Calculated properties

Formula & Symmetry & System & Method & Remark & Result & experiment \\
\hline
ilmenite-type MgTiO3 & - & (0001) face, 18.5 Å film & DFT (PBEsol) & - & electron affinity (EA) 2.39 eV & - \\
hexagonal RhB & - & neutral rhodium vacancy defect, 32-atom cell, B-rich & DFT (PBEsol) & - & formation energy 2.25 eV & - \\
Nb2V2CN3 & Cm & (010) surface, 6.1 Å film & revPBE & doubtful: it includes the strain energy of another functional's geometry & surface energy σ 2.17 J/m^2 & - \\
AuBr & P42/ncm & free-standing 2D crystal, 3 layers & vdW-DF-cx & - & IP 5.40 eV & - \\
half-Heusler NiMnSb & F-43m & neutral manganese-on-nickel antisite defect, 24-atom cell & DFT (PBE) & doubtful & density of states within about 0.4 eV of the Fermi energy 0.332 states/eV per atom; spin polarization near EF 71.27 %; M_tot per cell 29 Bohr magnetons; maximum spin magnetic moment on a single atom 3.683 Bohr magnetons & - \\
GeSnSiN4 & Cm & - & DFT-LDA & - & electron band mass 0.20 m_0 & - \\
InGaAl2O6 & R3 & neutral aluminum-on-indium antisite defect, 40-atom cell, from the pure elements & PET-MAD-S 1.6 (machine-learned potential) & - & formation energy -3.31 eV & - \\
MoN & P63/mmc & - & DFT (PBEsol) & - & mean atomic volume 9.8 Å³/atom & MoN (P63mc): volume 10.01 Å³/atom (diffraction) \\
alpha-cristobalite SiO2 & P43212 & - & non-SCC DFTB (tight binding) & - & mean atomic volume 13.5 Å³/atom & volume 14.35 Å³/atom (diffraction) \\
PdAu & - & (001) slab, about 12 Å thick ({111} on the underlying cubic axes) & revPBE & doubtful & density of states within about 0.2 eV of the Fermi energy 0.774 states/eV per atom & - \\
Fe3Ni2 & C2/m & - & AM05 & - & calculated bandgap energy 0.00 eV & - \\
cubic Laves phase LuAl2 & - & neutral lutetium vacancy defect, 24-atom cell & r2SCAN meta-GGA & - & average outward breathing displacement of the defect's nearest neighbours 0.011 Å; max. displacement of host atoms 0.167 Å & - \\
Sb2Te3 & R-3m & sheet, 1 layer & HSE06 hybrid DFT & - & calculated Eg^dir 1.113 eV & - \\
Pb6S5Se & C2/m & (100) face, 6.4 Å film & DFT (PBE) & - & surface energy σ 0.57 J/m^2 & - \\
Ni2GeSi & Pmc21 & (010) face, 5.6 Å film & DFT (PBEsol) & - & average distance from each atom to its closest neighbor 2.261 Å; slab thickness between the outermost nuclei 4.157 Å; shortest interatomic contact 2.221 Å & - \\
Li2MgMn3O8 & R-3m & neutral manganese-on-lithium antisite defect, 28-atom cell & optB88-vdW & - & M_tot per cell 22 Bohr magnetons; maximum spin magnetic moment on a single atom 4.239 Bohr magnetons & - \\
Ti3CrN4 & P4/mmm & - & SCAN & - & density of states within about 0.4 eV of the Fermi energy 0.531 states/eV per atom; spin polarization near EF -3.30 %; maximum spin magnetic moment on a single atom 0.361 Bohr magnetons & - \\
LuNi2B2C & I4/mmm & (100) face, 3.5 Å film & DFT (PBEsol) & - & WF 4.31 eV & - \\
Tl3AsSe3 & R3m & - & DFT (PBEsol) & - & mean atomic volume 27.6 Å³/atom & volume 28.50 Å³/atom (diffraction) \\
CaSn & Cmcm & (010) face, 17.2 Å film & DFT (PBEsol) & - & surface energy σ 0.46 J/m^2 & - \\
chalcopyrite CuInSe2 & I-42d & titanium substituting for indium, 25% Ti & DFT (PBE) & - & M_tot per cell 0.958 Bohr magnetons; maximum spin magnetic moment on a single atom 0.767 Bohr magnetons & - \\
KNbO2S & P4mm & cesium substituting for potassium, 1 in 6 & rev-vdW-DF2 & - & calculated largest eigenvalue gap in the neighborhood of the Fermi level 1.614 eV; calculated electronic gap between occupied and empty levels 1.614 eV & - \\
CaN2 & I4/mmm & - & MACE-MPA-0 (machine-learned potential) & - & mean atomic volume 13.4 Å³/atom & - \\
Mg3ZnGe2O8 & P-3m1 & - & rigid-ion Morse (force field) & - & mean atomic volume 11.3 Å³/atom & - \\
Nb3B2 & P4/mbm & Cr substituting for Nb (6-fold site), 1 in 18 & DFT (PBE) & - & lattice constant a 6.185 Å; c-axis lattice parameter 3.280 Å; ⟨d⟩ from the doped site to its 6 NNs 2.424 Å; relative change in mean atomic volume -1.403 % & - \\
Zn2Cd6S3Se5 & Cm & - & PET-OMat-S (machine-learned potential) & - & Hill shear modulus 17.93 GPa; E_VRH 48.04 GPa; maximum zone-centre vibrational frequency of the computational cell 292.0 cm⁻¹; polycrystalline Poisson's ratio ν (Hill average) 0.340; polycrystalline longitudinal sound velocity 3.842 km s⁻¹; shear sound speed (polycrystalline) 1.893 km s⁻¹ & - \\
Sb2SeSI2 & Pmn21 & - & DFT (PBEsol) & - & electron band mass 0.36 m_0 & - \\
Sn3Ge2SiN8 & Pm & neutral tin vacancy defect (site 1 of 3), 28-atom cell, from the pure elements & r2SCAN meta-GGA & - & formation energy 7.84 eV & - \\
body-centered tetragonal In & - & (001) face, 13.9 Å film & r2SCAN meta-GGA & - & WF 4.11 eV & In (I4/mmm): work function 4.09 eV (polycrystal, photoelectric effect) \\
CuAsN2 & I-42d & (110) surface, 9.6 Å film & DFT-LDA & - & WF 5.48 eV & - \\
MgLiSn & F-43m & (110) face, 4.5 Å film & DFT (PBEsol) & - & WF 3.44 eV & - \\
InBr3 & C2/m & - & DFT-LDA & - & hole effective mass mh* harmonically averaged over directions 1.514 m_0 & - \\